Bi2Sb2SeSTe4 in Cm
functional: LAK
remark: doubtful: it includes the strain energy of another functional's geometry
enthalpy of mixing ΔH_mix from the Cm end members BiSbSeTe2 and BiSbSTe2: 1.383 meV per atom

Cd2ZnS2Se in Imm2, (010) surface, 18.2 Å film
functional: DFT (PBEsol)
specific surface energy: 0.44 J m-2

ordered Si0.5Sn0.5 in P3m1, Bi substitutional on Sn (next to 3 Si and 1 Sn), 1 in 12
functional: DFT-LDA
a: 4.206 Å
c: 10.42 Å
⟨d_NN⟩ (dopant site, 4-fold coordination): 2.750 Å
ΔV/V (per-atom volumes): 1.426 %

MoCrN2 in P63/mmc
functional: DFT (PBE)
remark: doubtful
N(E) within ~0.2 eV of E_F: 0.634 states/eV per atom
VRH shear modulus G: 210.2 GPa
VRH Young's modulus: 524.8 GPa
C11: 583.5 GPa
C12: 192.5 GPa
C13: 208.2 GPa

CuO in P63mc, (10-10)-oriented surface, 8.0 Å film
functional: DFT (PBEsol)
specific surface energy: 0.57 J m-2

Ga3P2As in P3m1, (11-20)-oriented surface, 5.8 Å film
functional: PBEsol+D3
conduction band minimum below the vacuum level: 5.02 eV

Sn2CGe in P-4m2
functional: DFT (PBE)
a: 3.964 Å
c: 5.749 Å

ThRh2Si2 in I4/mmm, Al substituting for Si, 1 in 10
functional: r2SCAN meta-GGA
a: 4.121 Å
c: 10.13 Å
⟨d_NN⟩ (dopant site, 5-fold coordination): 2.480 Å
ΔV/V (per-atom volumes): 0.818 %

Ga2Sc2Li in P4/mbm, (100)-oriented surface, 6.9 Å film
functional: MS2
N(E) within ~0.2 eV of E_F: 1.122 states/eV per atom

HfCdO3 in R32
functional: MACE-MPA-0 (machine-learned potential)
average volume per atom: 13.5 Å³/atom

MnHgO3 in Pm-3m
functional: WC
magnetic moment: 0.59 Bohr magnetons per atom

AlGaAsSb in P3m1
functional: DFT (PBE)
remark: doubtful: it includes the strain energy of another functional's geometry
ΔE_f: -0.24 eV per atom

Pb3SSeTe in P3m1
functional: PW91
remark: doubtful: it includes the strain energy of another functional's geometry
ΔE_f: -0.50 eV per atom

W2Nb2Se7Te in Cm
functional: PBE+D3(BJ)
average bond length from Nb to its 6 closest atoms: 2.599 Å

ordered Ta0.5Nb0.5N in Pmm2, P substitutional on N (next to 2 Nb and 4 Ta), 1 in 16
functional: DFT-LDA
N(E) within ~0.4 eV of E_F: 0.111 states/eV per atom

ordered In0.5Ga0.5N in I-42d
functional: HSE06@PBE
calculated smallest direct gap: 1.274 eV
expt.: In0.5Ga0.5N (alloy, wurtzite, P63mc): band gap 1.75 eV (film, 295 K, optical absorption)